DFT results

* CBr2Se4 [Pna21], [010] axis strained uniaxially by +1.5%: HSE06+D3 cell parameter a 21.12 Å, unit-cell edge length b 4.508 Å, unit cell dimension c 8.548 Å, ρ_calc 3.980 g cm⁻³, average nearest-neighbor distance 2.114 Å, shortest center-to-vertex distance in the C coordination polyhedron 1.828 Å [measured: CBr2Se4 (Pna21): a = 21.169, b = 4.176, c = 8.496 Å (diffraction, on the paper's own axes)]